δ-Y$_{2}$S$_{3}$ by B3LYP -> computed band gap 2.94 eV [experiment: band gap = 2.58 eV (monoclinic)]
demicheleite-(Cl) (BiSCl) by PBE0 (remark: it relaxed far from the starting structure) -> computed band gap 3.40 eV [experiment: band gap = 1.89 eV (SbSI type)]
ScSI [Pmmn], on the r2SCAN+rVV10 structure by an optimally tuned hybrid with spin-orbit coupling -> computed band gap 3.48 eV
scheelite-type PbMoO$_{4}$, on the r2SCAN structure by CAM-B3LYP -> computed band gap 6.64 eV
PtS [P4$_{2}$/mmc], on the r2SCAN structure by G₀W₀@r2SCAN -> computed band gap 1.41 eV [experiment: band gap = 1.4 eV (powder, diffuse reflectance)]
Li$_{2}$MoO$_{3}$(TeO$_{3}$) [P2$_{1}$/c], on the r2SCAN structure by G₀W₀@r2SCAN -> computed band gap 5.18 eV
CsInCl3 [I4/m], on the r2SCAN+rVV10 structure by HSE06 -> computed band gap 2.58 eV [experiment: optical gap = 2.9 eV (charge-ordered distorted double perovskite, 300 K, optical absorbance in diamond anvil cell)]
phenacite-type Zn$_{2}$GeO$_{4}$ by B3LYP -> computed band gap 4.17 eV [experiment: band gap = 4.6 eV (willemite)]
LiN$_{3}$ [C2/m] by vdW-DF3-opt2 -> computed band gap 3.68 eV
EuCdGeS4 [Ama2] by HSE06 -> computed band gap 2.28 eV [experiment: band gap = 2.5 eV]
AsI$_{3}$ [R$\bar{3}$] by r2SCANh -> computed band gap 3.00 eV [experiment: band gap = 2.54 eV (single crystal, linear extrapolation to 0 K)]
monoclinic HfO$_{2}$, on the r2SCAN structure by CAM-B3LYP -> computed band gap 8.91 eV [experiment: band gap = 5.7 eV (monoclinic)]